First-principles data

Calculations on Fe3CoMnNi (No. 99) (+3.6% shear strain between [001] and [110]) with WC (remark: doubtful) yield a mean density of states in a window of roughly ±0.2 eV centred on EF of 1.171 states/eV per atom, a spin polarisation of the electronic states near the Fermi level of 11.25 % and a maximum site-projected spin moment of 2.158 μ_B.
With DFT (PBEsol), we obtain for TbYAl4 (P6/mmm) (-2.4% biaxial strain in the (11-20) plane) a calculated band-gap energy of 0.0 eV.
Calculations on ZnIn2SnO6 (No. 187) (at 15 GPa) with r2SCAN meta-GGA yield an atomic volume of 12 Å³/atom.
With r2SCAN meta-GGA, we obtain for Mn2Ni4PbGa (R-3m) a mean density of states in a window of roughly ±0.2 eV centred on EF of 0.481 states/eV per atom, a spin polarisation of the electronic states near the Fermi level of -19.89 % and a maximum site-projected spin moment of 3.769 μ_B.
Calculations on LiAsF6 (R-3) with DFT (PBE) yield a me* of 1.23 m_e.
With r2SCAN meta-GGA, we obtain for hexagonal diamond Si (P63/mmc) (-2.25% biaxial strain in the (0001) plane) an atomic volume of 19 Å³/atom. When unstrained Si (Fd-3m) is measured, the volume is 20.02 Å³/atom (298 K, diffraction).
With DFT (PBEsol), we obtain for Mn2Ni2N (Cmmm) a formation enthalpy of -0.2 eV per atom.
With DFT (PBEsol), we obtain for RuGe (Pm-3m) (on the lattice of RuSi) an isotropic shear modulus μ (Hill approximation) of 132.5 GPa, an E_Hill of 354.4 GPa, an elastic stiffness c11 of 612.7 GPa, an elastic stiffness c12 of 236.7 GPa, an elastic stiffness c44 of 104.6 GPa and a Poisson's ratio from the Hill-averaged bulk and shear moduli of 0.337.
With DFT-LDA, we obtain for LiC (Immm) (-2.25% biaxial strain in the (100) plane) a calculated minimum direct band gap of 3.458 eV.
With DFT (PBEsol), we obtain for B3As3N8 (No. 6) a calculated minimum direct band gap of 0.929 eV.
With PET-OMat-S (machine-learned potential), we obtain for BaCaNb2O6 (P4/mmm) (+1.5% biaxial strain in the (110) plane) a strain energy of 4.874 meV/atom and a mean in-plane stress σ∥ (positive = tensile) of 3.748 GPa.
With BLYP, we obtain for TiMo2N3 (No. 164) (remark: doubtful: it includes the strain energy of another functional's geometry) a formation enthalpy of -0.9 eV per atom.
Calculations on SnCdO2 (No. 129) with rev-vdW-DF2 yield an atomic volume of 16 Å³/atom.
With WC, we obtain for MoSiC2 (No. 160) a mean density of states in a window of roughly ±0.2 eV centred on EF of 0.394 states/eV per atom and an average Fermi velocity of 3.118 10⁵ m/s.
Calculations on WVS2Se2 (P3m1) (on the lattice of WMoS2Se2) with DFT (PBE) yield a net spin moment of 0.1 Bohr magnetons per atom.
With DFT (PBE), we obtain for NbTi3Si2Ge2 (Pmmm) (+1.5% uniaxial strain along [001], other dimensions held) a mean nearest-neighbor separation of 2.633 Å, a minimum first-shell distance around Ge of 2.635 Å and a maximum first-shell bond length around germanium of 2.994 Å.
With DFT (PBEsol), we obtain for RuNi3Ge4 (No. 6) (+3.6% uniaxial strain along [001], other dimensions held) a mean nearest-neighbor separation of 2.385 Å, a minimum first-shell distance around Ni of 2.358 Å and a maximum first-shell bond length around nickel of 2.938 Å.
Calculations on LaBiAl2O6 (No. 155) with WC (remark: doubtful) yield a reciprocal of the direction-averaged inverse hole effective mass of 1.338 m_e.
With DFT-LDA, we obtain for an ultrathin sheet of MoTe2 a calculated minimum direct band gap of 1.246 eV.
With DFT (PBE), we obtain for Mn2CO (No. 187) a net spin moment of 1.5 Bohr magnetons per atom.
Calculations on MoAg (No. 221) with PET-OMat-S (machine-learned potential) (remark: without LO-TO splitting) yield a highest phonon wavenumber at q = 0 (without LO–TO splitting) of 166 1/cm.
Calculations on ZrW2 (No. 227) (-1.2% biaxial strain in the (001) plane) with DFT (PBE) yield a mass density of 13.75 g/cc, a mean nearest-neighbor separation of 2.830 Å, a minimum first-shell distance around W of 2.674 Å, a maximum first-shell bond length around tungsten of 2.708 Å and an out-of-plane strain normal to (001) of 1.256 %. In experiments on unstrained ZrW2 (Cu2Mg type, Fd-3m), the density is 14.31 g/cm³.
With PBE+D3, we obtain for Bi3SbTe6 (No. 160) (-2.4% biaxial strain in the (0001) plane, other dimensions held) a strain energy of 12.34 meV/atom and a mean in-plane stress σ∥ (positive = tensile) of -2.522 GPa.
Calculations on Hf2SnSiO8 (No. 119) (+1.5% biaxial strain in the (001) plane) with DFT (PBE) yield a static dielectric constant κ of 36.